Computed values

According to GGA-PBEsol, orthorhombic Ba2PbO4 (space group Pbam) (lattice fixed to that of Sr2PbO4) has a mean nearest-neighbor separation of 2.252 Å and an average Ba-site bond length (7 nearest neighbors) of 2.606 Å.
According to rigid-ion Morse (force field), orthorhombic SrZrO3 (space group Cmcm) (-1.5% equibiaxial strain in (001)) has a volume of 13.8 Å³ per atom. In the lab, unstrained SrZrO3 (Pnma) shows a volume of 13.79 Å³/atom (diffraction).
According to GGA-PBE, cubic Li2O (space group Fm-3m) ((111) biaxial strain, ε∥ = +2%, ε⊥ = 0) (remark: without LO-TO splitting) has a highest phonon wavenumber at q = 0 (without LO–TO splitting) of 508 cm^-1. As measured, unstrained Li2O (antifluorite, Fm-3m) has a highest zone-centre phonon of 520 cm⁻¹ (powder, Raman spectroscopy).
At the PET-OMAD-S (machine-learned potential) level, Pt4GeSi3 (space group Pm) (+1% biaxial strain in the (001) plane, other dimensions held) shows a strain energy per atom of 3.659 meV/atom and an avg. in-plane stress (+ = tension) of 3.755 GPa.
According to GGA-PBE, FeCo3PtNi3 (space group P4mm) (+2% uniaxial strain along [001]) has a density of states N(E) averaged over approximately EF ± 0.2 eV of 1.053 states/eV per atom, a spin polarisation near the Fermi level of -66.05 %, a maximum site-projected spin moment of 2.796 μB, a strain energy per atom of 2.436 meV/atom and a uniaxial normal stress (compression negative) of 3.454 GPa.
According to DFT-LDA, rhombohedral B4N3P (space group R-3m) (shear strain of +3% between the [1-100] and [11-20] directions) (remark: doubtful) has a reciprocal of the direction-averaged inverse hole effective mass of 1.022 m_0.
At the r2SCAN meta-GGA level, orthorhombic Pb3F5I (space group Cmc21) (shear strain of +2.4% between the [010] and [100] directions) shows a reciprocal of the direction-averaged inverse hole effective mass of 1.519 m_0, a strain energy per atom of 0.097 meV/atom and a shear stress component of 0.132 GPa.
According to GGA-PBEsol, trigonal Cs2TiF6 (space group P-3m1) (-1.5% equibiaxial strain in (0001)) has a strain energy per atom of 1.346 meV/atom and an avg. in-plane stress (+ = tension) of -0.778 GPa.
At the r2SCAN meta-GGA level, zinc-blende SnC shows an elastic stiffness constant C44 of 124.2 GPa, an isotropic Poisson ratio (VRH) of 0.223, an empirically estimated Vickers hardness of 13.98 GPa, a polycrystalline longitudinal elastic wave velocity vl of 6.211 km/s, a polycrystalline transverse sound velocity of 3.707 km/s and a θD from elastic constants of 483.7 K.
According to GGA-PBEsol, Al2TeS (space group Fmmm) (at 2 GPa) has a volume of 22.2 Å³ per atom.
According to GGA-PBE, monoclinic La4S5O (space group Cm) has a smallest first-neighbour distance of sulfur of 2.789 Å and a maximum distance from S to its first-shell neighbors of 3.428 Å.
At the r2SCAN meta-GGA level, orthorhombic ScAlO3 (space group Imma) shows a crystallographic density Dx of 4.197 g/cm^3, a mean nearest-neighbor separation of 1.914 Å, a lattice constant a of 5.120 Å, a b of 7.393 Å, a c of 5.015 Å and an average Sc-site bond length (12 nearest neighbors) of 2.586 Å. As measured, ScAlO3 (perovskite, Pnma) has a density of 4.28 g/cm³.
At the GGA-PBE level, rhombohedral Zr3Te2S (space group R32) (remark: without LO-TO splitting) shows a highest phonon wavenumber at q = 0 (without LO–TO splitting) of 249 cm^-1.
At the GGA-PBEsol level, β-Fe2PO5 (space group I41/amd) (-2% equibiaxial strain in (001)) shows a density of states N(E) averaged over approximately EF ± 0.4 eV of 0.263 states/eV per atom, a maximum site-projected spin moment of 3.682 μB, a strain energy per atom of 8.812 meV/atom and an avg. in-plane stress (+ = tension) of -6.402 GPa. Experiment gives unstrained Fe2PO5 (Pnma) an ordered moment of 4.22 μB (for Fe, the larger of two iron sites, at 12.1 K).
According to r2SCAN meta-GGA, orthorhombic LuGe2 (space group Cmmm) (+1% equibiaxial strain in (100)) has a maximum distance from Ge to its first-shell neighbors of 2.991 Å and a (100) out-of-plane strain of -0.571 %.
According to GGA-PBE, rhombohedral CoRu3 (space group R-3m) (remark: doubtful) has a theoretical E_gap of 0.00 eV.
At the GGA-PBE level, trigonal TiSi5C6 (space group P3m1) shows an elastic stiffness constant C33 of 468.9 GPa and an elastic stiffness constant C44 of 39.79 GPa.
At the MACE-MPA-0 (machine-learned potential) level, tetragonal SrCaHf2O6 (space group P4/mmm) shows a modulus of rigidity (Hill average) of 89.05 GPa, a VRH Young's modulus of 226.9 GPa, an elastic stiffness constant C11 of 339.8 GPa, an elastic stiffness constant C12 of 81.90 GPa, an elastic stiffness constant C13 of 80.09 GPa and an elastic stiffness constant C33 of 341.8 GPa.
According to GGA-PBEsol, orthorhombic RuCoPtNi (space group Pmm2) has a crystallographic density Dx of 13.98 g/cm^3, a mean nearest-neighbor separation of 2.527 Å, a lattice constant a of 2.625 Å, a b of 3.537 Å, a c of 5.292 Å and an average Ru-site bond length (12 nearest neighbors) of 2.566 Å.
According to GGA-PBE, Mo (space group Fm-3m) has a density of states N(E) averaged over approximately EF ± 0.2 eV of 1.297 states/eV per atom and an average band velocity magnitude at EF of 5.368 10⁵ m/s.
At the GGA-PBEsol level, rhombohedral Li2NbBiO6 (space group R-3) shows a lattice constant a of 5.211 Å, a c of 14.31 Å, a crystallographic density Dx of 6.095 g/cm^3, a mean nearest-neighbor separation of 1.972 Å, a smallest first-neighbour distance of lithium of 1.955 Å and a maximum distance from Li to its first-shell neighbors of 1.955 Å.
According to revTPSS, CuAl2-type CrSb2 (AFM stacking of FM (001) layers) has a magnetic moment of 0.00 Bohr magnetons per atom. As measured, CrSb2 (I4/mcm) has a saturation moment per atom of 0.4 μB (saturation moment).
At the rev-vdW-DF2 level, monoclinic CuFeI4 (space group Cm) shows a density of states N(E) averaged over approximately EF ± 0.2 eV of 1.083 states/eV per atom, a spin polarisation near the Fermi level of -38.49 % and a maximum site-projected spin moment of 3.353 μB.
At the MS2 level, orthorhombic ZrGeO4 (space group Pmn21) (+1.5% equibiaxial strain in (100)) shows an effective mass of electrons of 0.36 m_0.